Computed values

Compound	Symmetry	Functional	Result	observed
orthorhombic KLi2BO3	Pnma	HSE	electronic dielectric constant 2.36; refraction index 1.54; linear birefringence 0.043; electronic zero-frequency reflectivity R(0) 0.045; electronic polarizability 6.06 Å³ per formula unit	-
hexagonal Nd3CuSiS7	P63	r²SCAN	electronic dielectric constant 6.78; ε_0 − ε_∞ 7.62; refraction index 2.60; linear birefringence 0.072; electronic zero-frequency reflectivity R(0) 0.198; electronic polarizability 40.9 Å³ per formula unit	-
hexagonal zinc thioindate	P-3m1	r2SCAN and r2SCAN+rVV10	electronic dielectric constant 6.11; ε_0 − ε_∞ 4.42; refraction index 2.47; linear birefringence 0.053; electronic zero-frequency reflectivity R(0) 0.180; electronic polarizability 24.3 Å³ per formula unit	ZnIn2S4 (R3m): refractive index 2.5 (single crystal, at 480 nm, interference fringes at 10 micrometre wavelength); ZnIn2S4 (layered): electronic permittivity 6 (in the basal plane, 300 K, infrared)
rhombohedral zinc monoselenide	R3m	HSE	electronic dielectric constant 6.00; refraction index 2.45; linear birefringence 0.009; electronic zero-frequency reflectivity R(0) 0.177; electronic polarizability 6.79 Å³ per formula unit	ZnSe (F-43m): electronic permittivity 5.75 (286 K), refractive index 2.4 (at 2500 nm)